Computed values

orthorhombic RhIn₆ [Pmn2₁, #31] by r²SCAN => calculated density 7.76 g/cm3, energy relative to competing phases 8 meV atom⁻¹, energy of cohesion 3.05 eV per atom, density of states at the Fermi level 0.35 per eV per atom
monoclinic Rb₂UCl₄F₂ [C2/m, #12] by r²SCAN+U (remark: the magnetic order is undecided) => magnetization M 0.22 μB/atom
hexagonal Re₂TcC [P6̄m2, #187] by PBE => atomic volume 12.4 Å³ per atom
Fe2UO6 [C2/m] by r²SCAN => maximum local magnetic moment 3.72 Bohr magnetons, μ_0M 0.00 T, energy of the lowest non-ferromagnetic order relative to the ferromagnetic state -208 meV per magnetic atom
FePd2Cu [I4/mmm] by r²SCAN => heat of formation -0.17 eV per atom
trigonal Tl₄CdO₃ [P3m1, #156] by r²SCAN => calculated bandgap energy 0.47 eV
monoclinic cadmium disulfate [C2, #5] by r²SCAN => calculated density 3.42 g/cm3, energy relative to competing phases 16 meV atom⁻¹, energy of cohesion 4.09 eV per atom
tetragonal BaYCo₂O₅ [P4/mmm, #123] by r²SCAN+U => heat of formation -2.38 eV per atom; vs experimental value: formation enthalpy -2044 kJ/mol (with 5.018 oxygen atoms per formula unit, at 298 K, by solution calorimetry)